Compound, Space group, Functional, Remark, Result, measured
orthorhombic plumbous fluoride, -, HSE06+D3, -, calculated min. direct gap 5.83 eV; calculated band gap with SOC 5.21 eV; crystallographic density Dx 8.56 g/cm^3; energy relative to competing phases -194 meV/atom, "density 8.445 g/cm³ (orthorhombic); PbF2 (CaF2 type, Fm-3m): band gap 5.0 eV (approximate); PbF2 (Fm-3m): band gap 5.84 eV (298 K, reflectance)"
Cu2SnTe3, Cc, DFT-HSE06, -, calculated min. direct gap 0.39 eV, -
α-lanthanum metaborate, -, DFT-HSE06, -, calculated min. direct gap 7.34 eV; calculated band gap with SOC 7.34 eV; crystallographic density Dx 4.20 g/cm^3; energy relative to competing phases 8 meV/atom, "density 4.219 g/cm³ (single crystal, calculated from X-ray cell)"
rhombohedral YBiTe3, R3m, r2SCAN+D4, -, calculated min. direct gap 1.31 eV, -
trigonal Sc4In2O9, P-3c1, DFT-HSE06, -, calculated min. direct gap 5.56 eV; calculated band gap with SOC 5.40 eV; energy relative to competing phases 41 meV/atom, -
SnGe4O9, C2, DFT-HSE06, -, calculated min. direct gap 4.80 eV; calculated band gap with SOC 4.69 eV; crystallographic density Dx 5.10 g/cm^3; energy relative to competing phases 56 meV/atom, -
orthorhombic Y2Ti3O8Cl2, Pbcn, DFT-HSE06, -, calculated min. direct gap 4.49 eV; calculated band gap with SOC 4.47 eV, -
orthorhombic HfO2 (hafnium(IV) oxide), Pbcn, DFT-HSE06, -, calculated min. direct gap 6.45 eV; crystallographic density Dx 9.49 g/cm^3; energy relative to competing phases 22 meV/atom, "HfO2 (monoclinic, P21/c): smallest direct gap 5.61 eV (powder, 300 K, diffuse reflectance); HfO2 (tetragonal, P42/nmc): density 10010 kg/m³, or 10.01 g/cm³"
tetragonal BaGa2I6, P42/m, DFT-HSE06, -, calculated min. direct gap 3.42 eV, -
luzonite-type InGa3As4, -, DFT-HSE06, -, calculated min. direct gap 0.92 eV; calculated band gap with SOC 0.79 eV, "In0.25Ga0.75As (alloy, F-43m): band gap 1.18 eV (film, strained on GaAs, optical measurement)"
monoclinic GaV3O9, P21/m, DFT-HSE06, -, calculated min. direct gap 1.81 eV; crystallographic density Dx 4.59 g/cm^3; energy relative to competing phases 227 meV/atom, -
marcasite iron ditelluride, Pnnm, DFT-HSE06, -, calculated min. direct gap 1.46 eV, -
triclinic Ba2WO5, P1, DFT-HSE06, -, calculated min. direct gap 4.55 eV; calculated band gap with SOC 4.34 eV; crystallographic density Dx 5.70 g/cm^3; energy relative to competing phases 84 meV/atom, "Ba2WO5 (Pnma): band gap 3.9 eV (powder, UV-vis diffuse reflectance)"
LiGaGe-type LiBeSb, P63mc, HSE06+D3, -, calculated min. direct gap 1.58 eV; calculated band gap with SOC 1.04 eV; crystallographic density Dx 4.90 g/cm^3; energy relative to competing phases 18 meV/atom, -
tetragonal HgCdTe2, I-42d, DFT-HSE06, -, calculated min. direct gap 0.69 eV; calculated band gap with SOC 0.39 eV, -
RbAgZrS3, P21/m, DFT-HSE06, -, calculated min. direct gap 1.78 eV; calculated band gap with SOC 1.68 eV, -
monoclinic Na2AgGdBr6, C2, DFT-HSE06, -, calculated min. direct gap 4.43 eV, -
Ba3PdSb2, Pnma, DFT-HSE06, -, calculated min. direct gap 0.76 eV, -
monoclinic AgHgSbSe2, P21/m, DFT-HSE06, -, calculated min. direct gap 0.74 eV; calculated band gap with SOC 0.34 eV, -
CuAlTe2, I-42d, DFT-r2SCAN, -, calculated min. direct gap 1.66 eV; calculated band gap with SOC 1.51 eV, "band gap 2.06 eV, band gap 2.06 eV"
CsBaI3, Pnma, DFT-HSE06, -, calculated min. direct gap 4.64 eV; calculated band gap with SOC 4.36 eV, -
trigonal RbK3(TeO3)2, P-3, DFT-HSE06, -, calculated min. direct gap 4.93 eV; calculated band gap with SOC 4.73 eV, -
monoclinic ZnTiNb2O8, Cm, DFT-HSE06, -, calculated min. direct gap 3.77 eV; calculated band gap with SOC 3.77 eV, -
monoclinic Zn2Sn2SbAs3, C2, DFT-HSE06, -, calculated min. direct gap 0.53 eV; calculated band gap with SOC 0.40 eV, -
InGaO3 II, -, DFT-HSE06, -, calculated min. direct gap 3.51 eV; calculated band gap with SOC 3.28 eV, "InGaO3 (β-Ga2O3 type, C2/m): band gap 3.3 eV (approximate)"
Mg3ZnTe4, P-43m, HSEsol, -, calculated min. direct gap 2.74 eV; calculated band gap with SOC 2.45 eV; crystallographic density Dx 4.24 g/cm^3; energy relative to competing phases 13 meV/atom, -
tetragonal Tl3Mg2F7, I4/mmm, DFT-HSE06, -, calculated min. direct gap 4.64 eV, -
cubic Nd2Sn2O7 (neodymium tin oxide), Fd-3m, r2SCAN0, 4f levels left out, calculated min. direct gap 5.84 eV, band gap 3.5 eV (pyrochlore)
Dy2HfO5, Cmcm, DFT-HSE06, 4f levels left out, calculated min. direct gap 5.82 eV, -
rhombohedral NiSn(BO3)2, R-3, DFT-HSE06, -, calculated min. direct gap 5.59 eV; crystallographic density Dx 5.18 g/cm^3; energy relative to competing phases -21 meV/atom, -
ruarsite (RuAsS), -, DFT-HSE06, -, calculated min. direct gap 1.96 eV; calculated band gap with SOC 1.54 eV, "optical gap 1.2 eV (arsenopyrite type, 298 K, approximate, diffuse reflectance)"
orthorhombic SrGd2O4, Pnma, DFT-HSE06, -, calculated min. direct gap 5.04 eV, -